First-principles data

AgCuSb in F-43m, cubic by DFT-PBEsol → volume 19.9 Å³/atom
HfNb3O6 in R-3 by MACE-MPA-0 (machine-learned potential) → volume 14.4 Å³/atom
AlNbO4 in P2/c, monoclinic by r²SCAN+D3(BJ)-ATM → volume 10.0 Å³/atom
L10 VPt, (100)-plane biaxial strain: +3% by MEAM (force field) → volume 14.5 Å³/atom; vs experiment: unstrained VPt (P4/mmm): volume = 14.08 Å³/atom (diffraction)
Cd2Zn5S5Te2 in R3m, rhombohedral by PET-OMat-S (machine-learned potential) → volume 24.5 Å³/atom
YNi2B2 in C2/c, monoclinic by r²SCAN+rVV10 → volume 11.9 Å³/atom
MgHfAg4 in Cmmm, at 6 GPa by SevenNet-l3i5 (machine-learned potential) → volume 17.6 Å³/atom
ScPdGe in P-62m by MACE-MPA-0 (machine-learned potential) → volume 17.3 Å³/atom
MoRu3Ge2 in P4/mmm by rSCAN → volume 13.9 Å³/atom
TaNbCo3Cu in R3m by r²SCAN+SOC → volume 12.6 Å³/atom
stannite-type Cu2ZnSnS4, uniaxial [100] strain of +3% by DFT (LDA) → volume 19.0 Å³/atom; vs experiment: unstrained Cu2ZnSnS4 (I-4): volume = 20.02 Å³/atom (293 K, diffraction)
AgCuCdGeSe4 in I-4, tetragonal by vdW-DF2 → volume 28.7 Å³/atom
Sc2AgSi2 in P4/mbm, tetragonal by DFT (r2SCAN) → volume 17.8 Å³/atom
Al3As2Sb in Pmn21, orthorhombic by DFT (r2SCAN) → volume 24.9 Å³/atom
HfAu2Al in P63/mmc, hexagonal by DFT-PBEsol → volume 17.9 Å³/atom
Mg2BeS3 in Cc, monoclinic by hybrid DFT (HSE06) → volume 19.5 Å³/atom
ZrS3 in P21/m, monoclinic, uniaxial [100] strain of -1% by HSE06+D3 → volume 20.9 Å³/atom
Y6As2PSb3 in C2/m, monoclinic by DFT-PBEsol → volume 25.7 Å³/atom
BeMg4Se3Te2 in Imm2, orthorhombic by DFT (r2SCAN) → volume 27.0 Å³/atom
Hg3ZnSe4 in Amm2, at 2 GPa by DFT-PBEsol → volume 26.2 Å³/atom
TaTiC in Pmmn by DFT-PBEsol → volume 13.1 Å³/atom
PbCd3Se4 in Cm, monoclinic by DFT (LDA) → volume 27.7 Å³/atom
alpha-WCl6, P = 8 GPa by HSE06+D3 → volume 20.1 Å³/atom; vs experiment: WCl6 (R-3) at ambient pressure: volume = 25.50 Å³/atom (diffraction)
GeO in P63mc, hexagonal by rVV10 → volume 16.7 Å³/atom